Formula & Space group & Case & Theory & Result & experiment \\
\hline
La$_{2}$Ni$_{3}$IrGe$_{4}$ & Cmm2 & point defect As$_{\mathrm{Ge}}$ (next to 2 Ir and 2 Ni), 1 in every 12 substituted & BEEF-vdW & density of states within about 0.4 eV of the Fermi level 0.676 states/eV per atom & - \\
CdMn2Br6 & C2/m & sheet, 2 layers & DFT-HSE06 & largest spin moment on one atom 4.569 μB & - \\
PtSe2 & Pa-3 & - & rMS-RPBEl & volume 19.5 Å³/atom & PtSe2 (P-3m1): volume 20.18 Å³/atom (diffraction) \\
Li$_{2}$CaBr$_{4}$ & C2/m & - & PET-MAD-S 1.6+D3(BJ) (machine-learned potential) & volume 27.5 Å³/atom & - \\